As measured, LaTi2Al20 (Fd-3m) has a volume of 17.52 Å³/atom (298 K, diffraction). Within SCAN, LaTi₂Al₂₀ (space group Fd3̄m, no. 227) is found to have a mean atomic volume of 17.1 Å^3/atom.

In the lab, Rb3Sb2Br9 (P-3m1) shows a volume of 37.89 Å³/atom (diffraction). Within optB86b-vdW, Rb₃Sb₂Br₉ (space group P3̄m1, no. 164) is found to have a mean atomic volume of 35.7 Å^3/atom.